Simulation summary

PBE run on trigonal InAuPdCu (P3m1) finished: volume per atom = 19.6 Å^3/atom
PBEsol run on hexagonal close-packed lanthanum finished: volume per atom = 34.5 Å^3/atom; vs experiment: La (Fm-3m): volume = 37.30 Å³/atom (diffraction)
r²SCAN run on beta-silicon carbide finished: volume per atom = 10.4 Å^3/atom; vs experiment: volume = 10.35 Å³/atom (diffraction)
PBE run on zinc-blende ZnSe (F-43m), -2% biaxial strain in the (111) plane finished: volume per atom = 23.0 Å^3/atom; vs experiment: unstrained ZnSe (F-43m): volume = 22.76 Å³/atom (diffraction)